Calculated properties

r²SCAN run on MgCd2Te3 (#21), C222 site ordering, fraction of unlike pairs = 27% finished: energy per atom referenced to the C2 atomic arrangement = -0.006 meV atom⁻¹
optB86b-vdW run on L12 Cu3Au (Pm-3m) finished: K0 = 154 GPa; vs experimental value: bulk modulus = 152 GPa
SCAN+rVV10 run on FePt2Ni (P2/m) finished: enthalpy of formation = -0.28 eV/atom
DD-RSH-CAM run on C9H9NO2 (#2), (001) plane strained biaxially by +1.2% finished: calculated minimum vertical band gap = 5.769 eV
SG4 run on LaZrN2 (#166) finished: average volume per atom = 14.2 Å³ per atom
MN15 run on ordered Mg0.5Cd0.5Te (#8), Cm site ordering, fraction of unlike pairs = 54% finished: calculated band gap = 3.16 eV
GGA-PBEsol run on wurtzite-stannite Cu2CdGeS4 (Pmn21) finished: calculated minimum vertical band gap = 0.465 eV; vs experimental value: band gap = 2.04 eV (powder, external quantum efficiency edge)
DFT-LDA run on LiVSe2 (#160) (remark: without LO-TO splitting) finished: highest optical phonon frequency at Γ = 370 cm-1
mBEEF run on Sr2Zn3Ga4Si (#115) (remark: doubtful: it includes the strain energy of another functional's geometry) finished: enthalpy of formation = -0.34 eV/atom
HSE12 run on BaMgAg2Al (#119), uniaxially strained by +1% along [110] finished: N(E) within ~0.2 eV of EF = 0.383 states/eV per atom
MACE-MPA-0+D3(BJ) (machine-learned potential) run on HgBe4Se2Te3 (R3m) finished: polycrystalline shear modulus in the Voigt-Reuss-Hill approximation = 21.81 GPa, VRH-averaged elastic modulus E = 58.55 GPa, elastic stiffness coefficient c11 = 89.56 GPa, elastic stiffness coefficient c12 = 37.36 GPa, elastic stiffness coefficient c13 = 47.51 GPa, elastic stiffness coefficient c33 = 125.2 GPa
mBEEF run on Mg2Ga (#62) finished: calculated band gap = 0.00 eV
HSE run on MgGa2SnN4 (#25) finished: calculated band gap = 1.89 eV
HSE run on Mg3Sn3Se2Te4 (#12), uniaxially strained by +3% along [001] finished: calculated minimum vertical band gap = 0.859 eV
SevenNet-l3i5 (machine-learned potential) run on Mg3Ag2P2Te (#123) finished: enthalpy of formation = -0.32 eV/atom
GGA-PBEsol run on CsMoBr6 (R-3m) finished: enthalpy of formation = -0.98 eV/atom
GGA-PBEsol run on GaIn3AlN5 (R3m), -1.5% uniaxial strain along [11-20] finished: strain energy = 1.763 meV atom⁻¹, tension-positive uniaxial stress = -2.781 GPa
GGA-PBEsol run on manganese carbonate (#13), moments aligned ↑↑↓ finished: mean nearest-neighbour (NN) spacing = 1.461 Å
PBEsol+SOC run on CrCo2PdN (#123), uniaxially strained by +2.4% along [001] finished: magnetic moment per atom = 0.99 Bohr magnetons per atom
HSE run on Nb2MoRu (#225) finished: average volume per atom = 16.0 Å³ per atom
DFT-LDA run on AlYAg2 (#225) finished: N(E) within ~0.2 eV of EF = 0.354 states/eV per atom, ⟨vF⟩ = 6.971 10⁵ m/s, polycrystalline shear modulus in the Voigt-Reuss-Hill approximation = 23.90 GPa, VRH-averaged elastic modulus E = 66.95 GPa, elastic stiffness coefficient c11 = 135.5 GPa, elastic stiffness coefficient c12 = 100.9 GPa
r2SCAN+SOC run on Cr3Sn (#223), in the Mo3Sn lattice finished: magnetic moment per atom = 2.50 Bohr magnetons per atom
HSE run on ordered Si0.5Ge0.375Sn0.125 (#38), under an applied pressure of 1 GPa finished: average volume per atom = 22.5 Å³ per atom
SOGGA11 run on PbGeSi3 (#12) finished: average volume per atom = 23.7 Å³ per atom